We ran PBEsol on AlCaSiH (P3m1) and found that its elastic constant C44 is 41.60 GPa, its Poisson's ratio (Hill average) is 0.207, its longitudinal speed of sound in a polycrystal is 6.828 km/s, its transverse speed of sound in a polycrystal is 4.148 km/s and its elastic Debye temperature is 533.5 K.

When ZnO (F-43m) (+2.25% biaxial strain parallel to (001)) is calculated with PBEsol, the calculated band gap is 0.52 eV. Measurements on unstrained ZnO (zinc blende, F-43m) find a band gap of 3.27 eV.

We ran PBEsol on FeB-type TiB and found that its volume is 10.4 Å³/atom. In the lab, TiB (Pnma) shows a volume of 10.67 Å³/atom (diffraction).

We ran r2SCAN on HfSiC2 (P-4m2) (+2% biaxial strain parallel to (001)) and found that its energy relative to the unstrained cell is 8.822 meV/atom and its mean in-plane stress, positive in tension is 5.286 GPa.

When ordered Mg0.5Zn0.5Se (R-3m) ((0001)-plane biaxial strain: +2%, cell clamped out of plane) is calculated with WC, the calculated band gap is 0.28 eV.

When bcc V (+0.5% biaxial strain parallel to (001)) is calculated with r2SCAN (remark: doubtful), the phonon-limited resistivity at 300 K is 30.4 μΩ cm. In the lab, unstrained V (bcc, Im-3m) shows a resistivity of 20 μΩ cm (300 K).

We ran PBE on ScInGaN3 (P3m1) and found that its mean electron effective mass is 0.38 m_e.

We ran PBEsol on Y2C (R-3m) (-2% biaxial strain parallel to (0001)) and found that its lattice constant a is 3.491 Å, its lattice constant c is 18.42 Å, its density is 4.865 g/cm³, its mean distance to the nearest neighbour is 2.426 Å, its shortest distance from Y to its first shell of neighbours is 2.426 Å and its longest distance from Y to its first shell of neighbours is 2.426 Å. Experimentally, unstrained Y2C (R-3m) has a = 3.616, c = 17.965 Å.

We ran PBEsol on 3C-SiC (F-43m) ((001)-plane biaxial strain: -3.6%, cell clamped out of plane) and found that its mean electron effective mass is 0.28 m_e. Experiment gives unstrained SiC (zincblende, F-43m) an electron mass of 0.31 m_e.

When B1 PbSe is calculated with GW (G₀W₀@PBEsol), the calculated smallest direct gap is 0.718 eV. Experimentally, it has a smallest direct gap of 0.29 eV (rocksalt, 300 K).

We ran r2SCAN on TlYTe2 (R-3m) (on the lattice of KYTe2) and found that its mean electron effective mass is 0.62 m_e.

When NbVCN (P3m1) is calculated with PET-MAD-S 1.6 (machine-learned potential), the elastic constant C44 is 139.7 GPa, the Poisson's ratio (Hill average) is 0.235, the longitudinal speed of sound in a polycrystal is 8.329 km/s, the transverse speed of sound in a polycrystal is 4.903 km/s and the elastic Debye temperature is 754.4 K.

We ran PBEsol on FeSeS (Pmn2_1) and found that its density is 6.393 g/cm³, its mean distance to the nearest neighbour is 2.246 Å, its mean distance from S to its 4 nearest neighbours is 2.278 Å and its mean distance from Se to its 4 nearest neighbours is 2.342 Å.

When RhAg3 (P-6m2) (lattice fixed to that of Ru3Rh) is calculated with PBEsol (remark: without LO-TO splitting), the highest zone-center phonon frequency is 320 cm-1.

When MgZnO2 (P3m1) (+3% uniaxial strain along [0001]) is calculated with HSE06@PBE, the calculated band gap is 3.50 eV. When MgZnO2 (alloy, P63mc) is measured, the band gap is 4.5 eV (film).

We ran PBEsol on beta-SrCN2 (remark: without LO-TO splitting) and found that its highest zone-center phonon frequency is 2045 cm-1.